{"compound": "Ge7Si", "space_group": "#156", "method": "DFT (PBEsol)", "mean atomic volume [Å³ per atom]": 23}
{"compound": "CsCl-type thallium iodide", "method": "DFT (r2SCAN)", "mean atomic volume [Å³ per atom]": 38, "expt.": "volume = 36.99 Å³/atom (diffraction)"}
{"compound": "wurtzite beryllium sulfide", "space_group": "#186", "method": "PET-OMat-S (machine-learned potential)", "mean atomic volume [Å³ per atom]": 15}
{"compound": "Cd4SSe3", "space_group": "#8", "method": "RPBE", "mean atomic volume [Å³ per atom]": 30}
{"compound": "NbCoSe4", "space_group": "#187", "system": "-0.5% (0001) biaxial strain", "method": "rev-vdW-DF2", "mean atomic volume [Å³ per atom]": 19}
{"compound": "AlB3P4", "space_group": "#215", "system": "uniaxial strain ∥ [111]: +1.5%", "method": "MACE-MPA-0 (machine-learned potential)", "mean atomic volume [Å³ per atom]": 13}
{"compound": "NbGaPb2O6", "space_group": "#123", "method": "DFT (PBEsol)", "mean atomic volume [Å³ per atom]": 13}
{"compound": "Zn2SSe", "space_group": "#156", "system": "+1% (0001) biaxial strain", "method": "DFT (PBEsol)", "mean atomic volume [Å³ per atom]": 21}
{"compound": "SnSiO4", "space_group": "#166", "method": "DFT (PBE)", "mean atomic volume [Å³ per atom]": 23}
{"compound": "zinc-blende NbN", "space_group": "F-43m", "method": "DFT (PBE)", "mean atomic volume [Å³ per atom]": 14, "expt.": "NbN (Fm-3m): volume = 10.57 Å³/atom (diffraction)"}
{"compound": "nickel (Ni)", "method": "DFT-LDA", "mean atomic volume [Å³ per atom]": 10, "expt.": "volume = 10.94 Å³/atom (293 K, diffraction)"}
{"compound": "LaFeGe3", "space_group": "I4mm", "method": "PET-OMat-S (machine-learned potential)", "mean atomic volume [Å³ per atom]": 19, "expt.": "volume = 19.01 Å³/atom (295 K, diffraction)"}
{"compound": "Mo6Cu7", "space_group": "R-3m", "system": "+3% biaxial strain in the (0001) plane", "method": "DFT-LDA", "mean atomic volume [Å³ per atom]": 13}
{"compound": "rock-salt lead selenide", "space_group": "#225", "system": "-1% (111) biaxial strain", "method": "PET-OMAD-S (machine-learned potential)", "mean atomic volume [Å³ per atom]": 28, "expt.": "unstrained PbSe (Fm-3m): volume = 28.67 Å³/atom (298 K, diffraction)"}
{"compound": "Ga4CdZnO8", "space_group": "#216", "method": "CHGNet 0.3.0 (machine-learned potential)", "mean atomic volume [Å³ per atom]": 11}
{"compound": "SnNiAuIn", "space_group": "#156", "method": "PET-OMat-S (machine-learned potential)", "mean atomic volume [Å³ per atom]": 20}
{"compound": "tin monoxide (SnO)", "space_group": "#225", "method": "DFT (PBEsol)", "mean atomic volume [Å³ per atom]": 16, "expt.": "SnO (P4/nmm): volume = 18.13 Å³/atom (296 K, diffraction)"}
{"compound": "CoTi", "space_group": "#187", "method": "PET-OMat-S (machine-learned potential)", "mean atomic volume [Å³ per atom]": 13}
{"compound": "SnGe2CO8", "space_group": "#35", "method": "DFT (PBEsol)", "mean atomic volume [Å³ per atom]": 10}
{"compound": "MoNb3O8", "space_group": "#65", "system": "-1% (100) biaxial strain", "method": "DFT (r2SCAN)", "mean atomic volume [Å³ per atom]": 12}
{"compound": "Ta3HfSi4", "space_group": "#25", "system": "under an applied pressure of 2.5 GPa", "method": "DFT (PBE)", "mean atomic volume [Å³ per atom]": 16}
{"compound": "W2MoGe3Si3", "space_group": "I4mm", "system": "+1% biaxial strain in the (001) plane", "method": "revTPSS", "mean atomic volume [Å³ per atom]": 14}
{"compound": "Ir3TiO8", "space_group": "#12", "system": "under an applied pressure of 5 GPa", "method": "PET-OMAD-S (machine-learned potential)", "mean atomic volume [Å³ per atom]": 10}
{"compound": "Hg2Sr2CTe", "space_group": "#174", "system": "under an applied pressure of 0.5 GPa", "method": "DFT (PBE)", "mean atomic volume [Å³ per atom]": 27}